Task: estimate the HSE06 result for CaGeO3 perovskite (Pnma, No. 62) (remark: doubtful: it includes the strain energy of another functional's geometry).
Answer: enthalpy of formation -2.3 eV/atom
In the lab, CaGeO3 (triclinic, P-1) shows a formation enthalpy of -1285.3 kJ/mol, or -2.6642 eV/atom (298 K).

Task: estimate the N12 result for Sc6RuGe2 (P-62m) (remark: doubtful: it includes the strain energy of another functional's geometry).
Answer: enthalpy of formation -0.6 eV/atom

Q: What does r²SCAN give for CoCl3 (R-3, No. 148) (remark: doubtful: it includes the strain energy of another functional's geometry)?
A: The enthalpy of formation is -0.9 eV/atom.

Task: estimate the LDA result for CaPd2Au4 (I4/mmm, No. 139) (remark: doubtful: it includes the strain energy of another functional's geometry).
Answer: enthalpy of formation -0.4 eV/atom

Task: estimate the r²SCAN result for Sc2Pd2Sn (P4/mbm).
Answer: enthalpy of formation -0.9 eV/atom

Task: estimate the SevenNet-0 (machine-learned potential) result for ScPt2Zn (I-4m2, No. 119).
Answer: enthalpy of formation -1.0 eV/atom

Q: What does r²SCAN give for Cs2FeH4 (I4/mmm) (remark: doubtful)?
A: The enthalpy of formation is 0.0 eV/atom.

Task: estimate the MACE-MPA-0+D3(BJ) (machine-learned potential) result for Sb2Te5 (C2/m, No. 12) (remark: doubtful: it relaxed to a cell whose proportions differ from the given one's by over 8%).
Answer: enthalpy of formation 0.0 eV/atom

Q: What does HSE06 give for TiNb3Co4Si4 (Pm, No. 6)?
A: The enthalpy of formation is -0.1 eV/atom.

Task: estimate the AM05 result for Ba2ZnO3 (C2/c, No. 15) (remark: doubtful: it includes the strain energy of another functional's geometry).
Answer: enthalpy of formation -2.4 eV/atom

Q: What does HSE06 give for LaYCo2 (Amm2, No. 38) (remark: doubtful: it includes the strain energy of another functional's geometry)?
A: The enthalpy of formation is 0.3 eV/atom.

Q: What does r2SCAN+D3(BJ)+SOC give for CdHg2SeTe2 (Imm2, No. 44) (remark: doubtful: it includes the strain energy of another functional's geometry)?
A: The enthalpy of formation is -0.3 eV/atom.

Task: estimate the r²SCAN result for AlTaO4 (P2/c, No. 13).
Answer: enthalpy of formation -3.2 eV/atom

Task: estimate the MS-B86bl result for Ti2Ni-type Hf2Rh (remark: doubtful: it includes the strain energy of another functional's geometry).
Answer: enthalpy of formation -0.6 eV/atom
Measurements on Hf2Rh (Fd-3m) find a formation enthalpy of -201 kJ/mol (give or take 0.016).

Task: estimate the PBEsol result for AlSiO3 (P-31m, No. 162).
Answer: enthalpy of formation -2.7 eV/atom

Q: What does HSE06 give for a freestanding sheet of CoO8Cl2 (R-3, No. 148) (number of layers: 1) (remark: doubtful: it includes the strain energy of another functional's geometry)?
A: The enthalpy of formation is -0.2 eV/atom.